| Compound | Space group | Case | Theory | Result | experiment |
|---|---|---|---|---|---|
| perovskite-type LaRh3B | - | - | PBEsol | length of lattice vector a 4.224 Å; calculated density 10.10 g cm⁻³; ⟨dNN⟩ 2.287 Å; minimum first-shell distance around B 2.112 Å; maximum first-shell bond length around boron 2.112 Å | a = 4.242 Å (diffraction) |
| orthorhombic Sn2TiTaO6 | Pmm2 | +2% (001) biaxial strain | r2SCAN | length of lattice vector a 4.055 Å; b 8.185 Å; unit cell dimension c 3.996 Å; calculated density 7.040 g cm⁻³; ⟨dNN⟩ 2.015 Å; out-of-plane strain normal to (001) -2.877 % | - |